IrNi3Si8 (iridium nickel silicide) (P4/mmm, No. 123) / MACE-MPA-0 (machine-learned potential) / stiffness matrix element C44 53.98 GPa
rock-salt YBi (Fm-3m) / DFT (PBEsol) / stiffness matrix element C44 20.93 GPa / Poisson's ratio (Hill) 0.262 / speed of sound (longitudinal, polycrystalline) 3.582 km s⁻¹ / aggregate shear-wave velocity V_S 2.034 km s⁻¹ / θ_D^el 215.8 K
behierite (BTaO4) / MACE-MPA-0 (machine-learned potential) / stiffness matrix element C44 158.6 GPa / Poisson's ratio (Hill) 0.254 / speed of sound (longitudinal, polycrystalline) 7.727 km s⁻¹ / aggregate shear-wave velocity V_S 4.436 km s⁻¹ / θ_D^el 704.3 K
ZnGeN2 (R3m, No. 160) / PET-OMAD-S+D3(BJ) (machine-learned potential) / stiffness matrix element C44 68.27 GPa
alpha-Ta / DFT-LDA / stiffness matrix element C44 80.20 GPa / Poisson's ratio (Hill) 0.347 / speed of sound (longitudinal, polycrystalline) 4.315 km s⁻¹ / aggregate shear-wave velocity V_S 2.087 km s⁻¹ / θ_D^el 270.0 K [measured: C44 = 82.5 GPa (single crystal, 293 K, adiabatic), Poisson's ratio = 0.34 (polycrystal, annealed, commercial purity), longitudinal speed of sound = 4159 m/s (293 K), transverse speed of sound = 2.09 km/s (polycrystal), Debye temperature = 228 K (Bloch-Grüneisen fit to resistivity)]
ZrNbN2 (zirconium niobium nitride) (P3m1, No. 156) / PET-MAD-S 1.6 (machine-learned potential) / stiffness matrix element C44 155.4 GPa
rock-salt InAs (Fm-3m) / DFT (PBEsol) / stiffness matrix element C44 16.43 GPa / Poisson's ratio (Hill) 0.326 / speed of sound (longitudinal, polycrystalline) 3.975 km s⁻¹ / aggregate shear-wave velocity V_S 2.019 km s⁻¹ / θ_D^el 238.3 K [measured: InAs (F-43m): Poisson's ratio = 0.282 (isotropic average of measured elastic constants), longitudinal speed of sound = 4.2 km/s, transverse speed of sound = 2.35 km/s, Debye temperature = 248 K]
CdGeN2 (R3m, No. 160) / PET-MAD-S 1.6 (machine-learned potential) / stiffness matrix element C44 44.59 GPa / Poisson's ratio (Hill) 0.322 / speed of sound (longitudinal, polycrystalline) 5.487 km s⁻¹ / aggregate shear-wave velocity V_S 2.813 km s⁻¹ / θ_D^el 393.2 K
Mg2GeSnO6 (R3) / rigid-ion Morse (force field) / stiffness matrix element C44 57.77 GPa / Poisson's ratio (Hill) 0.294 / speed of sound (longitudinal, polycrystalline) 7.188 km s⁻¹ / aggregate shear-wave velocity V_S 3.885 km s⁻¹ / θ_D^el 586.5 K
In5B2P4As3 (R3m) / PET-OMat-S (machine-learned potential) / stiffness matrix element C44 26.87 GPa
bcc Mo / DFT (PBEsol) / stiffness matrix element C44 107.3 GPa / Poisson's ratio (Hill) 0.304 / speed of sound (longitudinal, polycrystalline) 6.541 km s⁻¹ / aggregate shear-wave velocity V_S 3.469 km s⁻¹ / θ_D^el 464.7 K [measured: C44 = 109.2 GPa (single crystal, 273 K), Poisson's ratio = 0.3 (bcc, polycrystal, from sound speeds), longitudinal speed of sound = 6250 m/s (298 K), transverse speed of sound = 3505 m/s (293 K), Debye temperature = 380 K (approximate value)]
δ-TiN / DFT (PBE) / stiffness matrix element C44 163.2 GPa / Poisson's ratio (Hill) 0.228 / speed of sound (longitudinal, polycrystalline) 9.924 km s⁻¹ / aggregate shear-wave velocity V_S 5.892 km s⁻¹ / θ_D^el 914.6 K [measured: C44 = 163 GPa (cubic), Poisson's ratio = 0.25, longitudinal speed of sound = 9.4 km/s (Brillouin scattering), transverse speed of sound = 5.72 km/s (Brillouin scattering), Debye temperature = 636 K (rock-salt (B1))]
In3P2Sb (I-4m2) / MACE-MPA-0 (machine-learned potential) / stiffness matrix element C44 30.07 GPa / Poisson's ratio (Hill) 0.323 / empirically estimated Vickers hardness 3.396 GPa / speed of sound (longitudinal, polycrystalline) 4.168 km s⁻¹ / aggregate shear-wave velocity V_S 2.133 km s⁻¹ / θ_D^el 230.1 K
TaWCN (R3m) / PET-MAD-S 1.6 (machine-learned potential) / stiffness matrix element C44 90.51 GPa / Poisson's ratio (Hill) 0.353 / speed of sound (longitudinal, polycrystalline) 5.228 km s⁻¹ / aggregate shear-wave velocity V_S 2.490 km s⁻¹ / θ_D^el 377.9 K
Pb2TiSnO6 (lead titanium tin oxide) (P4/mmm, No. 123) / SevenNet-l3i5 (machine-learned potential) / stiffness matrix element C44 72.41 GPa
HfCrN2 (P-6m2) / PET-OMat-S (machine-learned potential) / stiffness matrix element C44 153.9 GPa / Poisson's ratio (Hill) 0.269 / speed of sound (longitudinal, polycrystalline) 6.727 km s⁻¹ / aggregate shear-wave velocity V_S 3.780 km s⁻¹ / θ_D^el 583.9 K
Ni-Pt-Au compound NiPtAu2 (P-6m2, No. 187) / MACE-MPA-0 (machine-learned potential) / stiffness matrix element C44 28.35 GPa / Poisson's ratio (Hill) 0.386 / speed of sound (longitudinal, polycrystalline) 3.670 km s⁻¹ / aggregate shear-wave velocity V_S 1.580 km s⁻¹ / θ_D^el 211.8 K
Sr-Ga compound SrGa2 (P6/mmm, No. 191) / PET-MAD-S 1.6 (machine-learned potential) / stiffness matrix element C44 29.07 GPa / Poisson's ratio (Hill) 0.201 / speed of sound (longitudinal, polycrystalline) 4.328 km s⁻¹ / aggregate shear-wave velocity V_S 2.647 km s⁻¹ / θ_D^el 296.2 K
Hf2Zr3CN4 (I4mm) / PET-OMat-S (machine-learned potential) / stiffness matrix element C44 118.7 GPa / Poisson's ratio (Hill) 0.246 / speed of sound (longitudinal, polycrystalline) 6.695 km s⁻¹ / aggregate shear-wave velocity V_S 3.884 km s⁻¹ / θ_D^el 558.5 K
GaLuO3 (gallium lutetium oxide) (R3c, No. 161) / MACE-MPA-0+D3(BJ) (machine-learned potential) / stiffness matrix element C44 67.48 GPa / Poisson's ratio (Hill) 0.311 / speed of sound (longitudinal, polycrystalline) 5.398 km s⁻¹ / aggregate shear-wave velocity V_S 2.825 km s⁻¹ / θ_D^el 418.8 K
PbRuO3 (Pm-3m) / r2SCAN meta-GGA / stiffness matrix element C44 68.25 GPa / max. atomic spin moment m_s 1.172 μB / Poisson's ratio (Hill) 0.304 / speed of sound (longitudinal, polycrystalline) 5.612 km s⁻¹ / aggregate shear-wave velocity V_S 2.978 km s⁻¹ / θ_D^el 427.6 K
face-centered cubic Rh / r2SCAN meta-GGA / stiffness matrix element C44 198.4 GPa / Poisson's ratio (Hill) 0.257 / speed of sound (longitudinal, polycrystalline) 6.346 km s⁻¹ / aggregate shear-wave velocity V_S 3.629 km s⁻¹ / θ_D^el 501.5 K [measured: C44 = 184 GPa (single crystal), Poisson's ratio = 0.26 (fcc, 298 K, annealed), longitudinal speed of sound = 6190 m/s, transverse speed of sound = 3470 m/s, Debye temperature = 480 K (fcc)]
RuCoPdSi6 (I4mm) / MACE-MPA-0 (machine-learned potential) / stiffness matrix element C44 56.00 GPa
ordered Cs0.5K0.5F (R-3m, No. 166), under 2 GPa pressure / PET-OMAD-S (machine-learned potential) / stiffness matrix element C44 22.34 GPa / Poisson's ratio (Hill) 0.314 / speed of sound (longitudinal, polycrystalline) 3.722 km s⁻¹ / aggregate shear-wave velocity V_S 1.939 km s⁻¹ / θ_D^el 234.4 K
ordered Ge1.5Si1.5N4 (R3, No. 146) / PET-OMat-S (machine-learned potential) / stiffness matrix element C44 108.4 GPa
Al3PAs2 (P3m1) / GFN1-xTB (tight binding) / stiffness matrix element C44 26.39 GPa / Poisson's ratio (Hill) 0.303 / empirically estimated Vickers hardness 4.688 GPa / speed of sound (longitudinal, polycrystalline) 5.708 km s⁻¹ / aggregate shear-wave velocity V_S 3.037 km s⁻¹ / θ_D^el 363.2 K
NiO (nickel oxide) (R-3m, No. 166) / r2SCAN meta-GGA / stiffness matrix element C44 118.9 GPa / max. atomic spin moment m_s 1.556 μB / Poisson's ratio (Hill) 0.299 / speed of sound (longitudinal, polycrystalline) 7.173 km s⁻¹ / aggregate shear-wave velocity V_S 3.842 km s⁻¹ / θ_D^el 613.8 K [measured: ordered moment = 1.8 μB (NaCl type, rhombohedrally distorted, for Ni), Poisson's ratio = 0.28 (single crystal, 298 K, Voigt-Reuss-Hill average of measured pseudocubic elastic constants), longitudinal speed of sound = 6.58 km/s (trigonal, single crystal, 296 K, Hill average from single-crystal constants, ultrasonic pulse), transverse speed of sound = 3.651 km/s (trigonal, single crystal, 296 K, Hill average from single-crystal constants, ultrasonic pulse), Debye temperature = 579.2 K (trigonal, single crystal, 296 K, from elastic constants, ultrasonic pulse)]
Sc2FeBiO6 (scandium iron bismuth oxide) (R3, No. 146) / SevenNet-0 (machine-learned potential) / stiffness matrix element C44 58.13 GPa / Poisson's ratio (Hill) 0.332 / speed of sound (longitudinal, polycrystalline) 6.066 km s⁻¹ / aggregate shear-wave velocity V_S 3.044 km s⁻¹ / θ_D^el 436.0 K
In2GaAs3 (indium gallium arsenide) (I-4m2, No. 119) / r2SCAN meta-GGA (remark: doubtful: the result may have an error that comes from the set-up or the analysis) / stiffness matrix element C44 -30.08 GPa
CuPt-ordered In0.5Ga0.5Sb / DFT (PBE) / stiffness matrix element C44 20.58 GPa / Poisson's ratio (Hill) 0.262 / empirically estimated Vickers hardness 3.396 GPa / speed of sound (longitudinal, polycrystalline) 3.612 km s⁻¹ / aggregate shear-wave velocity V_S 2.052 km s⁻¹ / θ_D^el 211.2 K
Ti5HfCN5 (P3m1, No. 156) / PET-OMAD-S (machine-learned potential) / stiffness matrix element C44 195.3 GPa
ordered Sn0.2Ge0.6Si0.2 (R3m, No. 160) / PET-MAD-S 1.6 (machine-learned potential) / stiffness matrix element C44 30.47 GPa